compound	symmetry	case	expt.	functional	result
Nb4Mn	I4/m	-	-	DFT (PBEsol)	volume 16.1 Å³/atom
Te3As4	R-3m	-	-	r2SCAN+D3(BJ)	unit-cell edge length a 3.967 Å; c lattice constant 79.48 Å; mass density 6.279 g cm⁻³; average distance from each atom to its closest neighbor 2.765 Å
Zn2RuTi3	P4/mmm	+3% uniaxial deformation along [001]	-	MACE-MPA-0 (machine-learned potential)	volume 15.4 Å³/atom
Ag3PO4	P-43n	-	refractive index 1.975 (powder, at 589 nm, grain immersion in index oils)	BEEF-vdW	threshold energy for strong absorption (10 per micrometer) 3.656 eV; optical reflectance for 589 nm light 13.75 %; index of refraction at 589 nm 2.165; optical extinction coefficient at a wavelength of 589 nm 0.153; index of refraction at 193 nm 1.653; optical extinction coefficient at a wavelength of 193 nm 1.046